Calculated properties

Q: What does HSE06 give for SnHg2ZnTe4 in R3m, No. 160?
A: The N(E) within ~0.2 eV of EF is 0.175 states/eV per atom.

Task: estimate the r²SCAN result for MnCo2Zn in Fm-3m, No. 225.
Answer: N(E) within ~0.2 eV of EF 0.997 states/eV per atom, mean magnitude of the group velocity on the Fermi surface 2.633 10⁵ m/s, electron spin polarization in an energy window around EF -51.87 %, Hill-averaged shear modulus GH 73.02 GPa, Young's modulus (Voigt–Reuss–Hill average) 185.5 GPa and elastic stiffness coefficient c11 172.4 GPa

Task: estimate the HISS result for Ru3NiAl6 in Amm2.
Answer: N(E) within ~0.2 eV of EF 0.222 states/eV per atom

Q: What does r²SCAN give for VCu2Ge in I4/mmm (+2% uniaxial strain along [110], other dimensions held)?
A: The N(E) within ~0.2 eV of EF is 0.827 states/eV per atom, the mean magnitude of the group velocity on the Fermi surface is 3.502 10⁵ m/s, the E_strain is 4.614 meV per atom and the uniaxial stress σ (positive in tension) is 5.858 GPa.

Q: What does PBEsol give for Cs2WCl4I2 in I4/mmm, No. 139?
A: The N(E) within ~0.2 eV of EF is 1.269 states/eV per atom.

In experiments on FePt (P4/mmm), the ordered moment is 2.8 μB (for Fe, by neutron diffraction, on a bulk sample).
Q: What does r2SCAN+SOC give for fct iron platinum (under +1.5% shear between [110] and [001])?
A: The N(E) within ~0.2 eV of EF is 0.623 states/eV per atom, the largest atomic spin magnetic moment is 3.237 μB and the largest orbital moment magnitude on any atom is 0.064 μB.

Q: What does GAM give for SrNiMnGe2 in I-4m2, No. 119?
A: The N(E) within ~0.2 eV of EF is 0.519 states/eV per atom, the electron spin polarization in an energy window around EF is 17.78 % and the largest atomic spin magnetic moment is 3.689 μB.

Task: estimate the rev-vdW-DF2 result for VFe2Ni5 in I4/mmm (remark: doubtful).
Answer: N(E) within ~0.2 eV of EF 0.928 states/eV per atom, electron spin polarization in an energy window around EF -57.36 % and largest atomic spin magnetic moment 2.341 μB

Task: estimate the AM05 result for palladium in Fm-3m, No. 225 (under biaxial strain of +1.5% in the (111) plane).
Answer: N(E) within ~0.2 eV of EF 2.215 states/eV per atom, mean magnitude of the group velocity on the Fermi surface 2.964 10⁵ m/s, E_strain 5.727 meV per atom and average in-plane normal stress (+ tensile, − compressive) 4.200 GPa

Q: What does HSE03 give for Ni2S in Cmcm, No. 63?
A: The N(E) within ~0.2 eV of EF is 0.558 states/eV per atom.

Task: estimate the vdW-DF-cx result for Ta2W3 in R-3m (-4.5% uniaxial strain along [0001], other dimensions held).
Answer: N(E) within ~0.2 eV of EF 0.484 states/eV per atom, E_strain 50.47 meV per atom and uniaxial stress σ (positive in tension) -23.77 GPa

Task: estimate the HSE12 result for Ti5Se4 in I4/m, No. 87 (at a pressure of 7.5 GPa).
Answer: N(E) within ~0.2 eV of EF 0.448 states/eV per atom

Task: estimate the AM05 result for palladium silicide in P63/mmc, No. 194.
Answer: N(E) within ~0.2 eV of EF 0.445 states/eV per atom

Task: estimate the PBEsol+D3(BJ) result for SnCd2S2Se in I4mm, No. 107.
Answer: N(E) within ~0.2 eV of EF 0.169 states/eV per atom

Q: What does PBEsol give for Nb8Al in I4/mmm, No. 139?
A: The N(E) within ~0.2 eV of EF is 1.016 states/eV per atom, the Hill-averaged shear modulus GH is 33.30 GPa, the Young's modulus (Voigt–Reuss–Hill average) is 93.95 GPa, the elastic stiffness coefficient c11 is 210.0 GPa, the elastic stiffness coefficient c12 is 175.9 GPa and the elastic stiffness coefficient c13 is 141.1 GPa.

Task: estimate the r2SCAN+D3(BJ) result for PdNb2S6 in C2/m, No. 12 (at a pressure of 2 GPa).
Answer: N(E) within ~0.2 eV of EF 0.144 states/eV per atom

Q: What does TPSS give for Co4CuAl5 in R-3m, No. 166 (under biaxial strain of +3% in the (0001) plane)?
A: The N(E) within ~0.2 eV of EF is 0.606 states/eV per atom.

Q: What does AM05 give for Zr2TlN MAX phase?
A: The N(E) within ~0.2 eV of EF is 0.436 states/eV per atom.

Q: What does PBEsol give for Ag3Pd3Sn2 in R3m, No. 160 (under +4.5% shear between [0001] and [1-100])?
A: The N(E) within ~0.2 eV of EF is 0.323 states/eV per atom, the E_strain is 2.525 meV per atom and the shear stress is 1.064 GPa.

Q: What does r²SCAN give for CoPb in C2/m, No. 12 (at the lattice parameters of CoSn)?
A: The N(E) within ~0.2 eV of EF is 0.680 states/eV per atom.

Q: What does optB88-vdW give for TiRu4NiAl2 in R-3m, No. 166?
A: The N(E) within ~0.2 eV of EF is 0.672 states/eV per atom.

Q: What does HSE06 give for tantalum dioxide in Fm-3m, No. 225?
A: The N(E) within ~0.2 eV of EF is 1.258 states/eV per atom and the mean magnitude of the group velocity on the Fermi surface is 2.091 10⁵ m/s.

Q: What does HSE12s give for Ta5In3 in Cmmm, No. 65 (at the lattice parameters of Zr5In3)?
A: The N(E) within ~0.2 eV of EF is 0.542 states/eV per atom.

Task: estimate the SCAN result for CoNiP in P4/nmm (+3% biaxial strain in the (100) plane, other dimensions held) (remark: doubtful: the average over energy may be far from the value at the Fermi level itself, and can even change the other way).
Answer: N(E) within ~0.2 eV of EF 0.193 states/eV per atom